Simulation summary

formula & space group & system & theory & remark & result & expt. \\
\hline
rock-salt TiN & Fm$\bar{3}$m, no. 225 & (110)-oriented surface, t$_{film}$ = 8.9 Å & r²SCAN & doubtful: it includes the strain energy of another functional's geometry & specific surface energy 2.9 J/m² & - \\
Hf$_{3}$ZrSe$_{8}$ & P2/m, no. 10 & S$_\text{Se}$ center (site 2 of 4), site fraction 1/16 & r2SCAN+D3(BJ) & - & substitution energy -0.5 eV & - \\
ScBiSb$_{2}$Te$_{6}$ & Pm, no. 6 & isolated sheet, 1L & PET-OMAD-S+D3(BJ) (machine-learned potential) & - & cleavage energy 0.7 J/m² & - \\
α-CdSO₄ & - & neutral V_{Cd} defect, supercell of 24 atoms & GGA-PBEsol & - & net spin magnetic moment per cell 2 μ_B; highest spin magnetic moment among all atomic sites 0.244 μ_B & - \\
MgZnSe$_{2}$ & P4/mmm, no. 123 & (110)-oriented surface, t$_{film}$ = 8.2 Å & GGA-PBEsol & - & DOS near E$_{F}$ (about ±0.2 eV) 0.115 states/eV per atom & - \\
rock-salt LaSb & - & (001)-oriented surface, t$_{film}$ = 6.5 Å & MACE-MPA-0 (machine-learned potential) & - & specific surface energy 0.5 J/m² & - \\
PdPtTe2 & P21/m & - & LAK & - & DOS near E$_{F}$ (about ±0.4 eV) 0.458 states/eV per atom & - \\
Fe$_{2}$PtNi$_{9}$ & P$\bar{3}$m1, no. 164 & (0001)-oriented surface, t$_{film}$ = 6.2 Å & GGA-PBE & - & specific surface energy 2.1 J/m² & - \\
HfZrO$_{4}$ & I4$_{1}$/a, no. 88 & (110)-oriented surface, t$_{film}$ = 5.4 Å & GGA-PBEsol & doubtful & min. internuclear distance 1.952 angstrom & - \\
rutile HfO2 & P42/mnm & (100) surface, 4.9 Å film & GGA-PBE & - & specific surface energy 1.2 J/m² & - \\
NaYS$_{2}$ & R$\bar{3}$m, no. 166 & (11$\bar{2}$0)-oriented surface, t$_{film}$ = 5.9 Å & SevenNet-l3i5 (machine-learned potential) & - & specific surface energy 0.9 J/m² & - \\
TiSnS$_{4}$ & C2/m, no. 12 & - & PBE+D3(BJ) & - & DOS near E$_{F}$ (about ±0.4 eV) 0.210 states/eV per atom & - \\
InGaAlSb3 & P3m1 & - & r2SCAN+rVV10 & - & theoretical electronic gap between occupied and empty levels 0.153 eV & - \\
Mo2CSi & Pmn21 & - & GGA-PBEsol & - & E$_{f}$ -0.2 eV/atom & - \\
Mg$_{6}$AgIn & P4/mmm, no. 123 & Li$_\text{Mg}$ center (next to 4 In and 8 Mg), site fraction 1/24 & GGA-PBE & - & DOS near E$_{F}$ (about ±0.4 eV) 0.402 states/eV per atom & - \\
GaAlPSb & R3m & Mg substituting for Al, 1 in 7 & GGA-PBE & - & DOS near E$_{F}$ (about ±0.4 eV) 0.129 states/eV per atom & - \\
Cu2SnS3 & Cc & - & GGA-PBE & - & mean atomic volume 21 Å³/atom & volume = 20.11 Å³/atom (diffraction) \\
Sc$_{2}$AlN$_{3}$ & P$\bar{3}$m1, no. 164 & V$_\text{Al}$ (q = 0) center, periodic cell with 24 atoms & DFT-LDA & doubtful & net spin magnetic moment per cell 0.333 μ_B; highest spin magnetic moment among all atomic sites 0.056 μ_B & - \\
Ba$_{2}$SrZr$_{3}$O$_{9}$ & P$\bar{3}$m1, no. 164 & - & MACE-MPA-0 (machine-learned potential) & - & mean atomic volume 15 Å³/atom & - \\
CoB & Pnma, no. 62 & (001)-oriented surface, t$_{film}$ = 3.9 Å & SevenNet-0 (machine-learned potential) & - & specific surface energy 2.6 J/m² & - \\
CuAlSi2N4 & I-4 & Pb substituting for Al, 1 in 4 & GGA-PBE & - & a 4.471 angstrom; c-axis length 8.398 angstrom; average distance from the dopant site to its 4 nearest neighbors 2.254 angstrom; change in average atomic volume 4.704 % & - \\
In$_{2}$CS & P3m1, no. 156 & - & r2SCAN+SOC & doubtful: it includes the strain energy of another functional's geometry & E$_{f}$ 0.1 eV/atom & - \\
HfTi$_{3}$Si$_{4}$ & Pm, no. 6 & Zr$_\text{Hf}$ center, site fraction 1/4 & optB88-vdW & - & DOS near E$_{F}$ (about ±0.4 eV) 0.399 states/eV per atom & - \\
CdCoC$_{2}$O$_{6}$ & R$\bar{3}$, no. 148 & - & PBEsol+U & - & highest spin magnetic moment among all atomic sites 2.580 μ_B & - \\